[HSE06] GeSb2Se2Te2 [R3m], 2D sheet, 2 layers (remark: doubtful: the gap is so narrow that the bands may be crossed or inverted): calculated direct band gap = 0.240 eV
[HSE06] Sc2YN3 [I4/mmm], (110) facet, 9.3 Å film: calculated direct band gap = 0.999 eV
[HSE06@PBE] Al4GaAsSb4 [P1]: calculated direct band gap = 1.417 eV
[HSE06@PBE] CdSnO3 [C2/m], (100) surface, 17.4 Å film: calculated direct band gap = 2.066 eV; vs measured: bulk CdSnO3 (Pnma): optical gap 3.0 eV (at an unstated temperature)
[HSE06@PBE] Cd2SeTe [R3m], (11-20) facet, 11.1 Å film: calculated direct band gap = 1.884 eV
[LDA] beta-Sn3N4 [P63/m], (0001) surface, 5.2 Å film (remark: doubtful: the gap is so narrow that the bands may be crossed or inverted): calculated direct band gap = 0.186 eV; vs measured: bulk Sn3N4 (γ, spinel, Fd-3m): band gap 1.6 eV (direct, approximate)
[HSE06@PBE] ferroelectric NaNO2, (010) facet, 13.5 Å film: calculated direct band gap = 3.915 eV; vs measured: bulk NaNO2 (Imm2): optical gap 3.22 eV (77 K, optical absorption onset)
[HSE06@PBE] BN [F-43m], (110) facet, 7.6 Å film: calculated direct band gap = 4.664 eV; vs measured: BN (hexagonal (layered), P63/mmc): smallest direct gap 6.42 eV (film, 300 K, photocurrent excitation spectroscopy)
[PBE+D3(BJ)] HfSSe [P3m1], sheet, 1 layer: calculated direct band gap = 1.600 eV
[PBE] ZrTiO4 [I-4m2], (100) surface, 7.8 Å film: calculated direct band gap = 3.207 eV; vs measured: bulk ZrTiO4 (alloy, Pbcn): band gap 3.65 eV (diffuse reflectance at room temperature)
[optB88-vdW] stishovite (SiO2) [P42/mnm]: calculated direct band gap = 4.909 eV; vs measured: optical gap 8.75 eV (single crystal, 290 K, optical absorption threshold)
[RPBE] HfO2 [Pca21]: calculated direct band gap = 4.885 eV; vs measured: HfO2 (monoclinic, P21/c): smallest direct gap 5.61 eV (powder, 300 K, diffuse reflectance)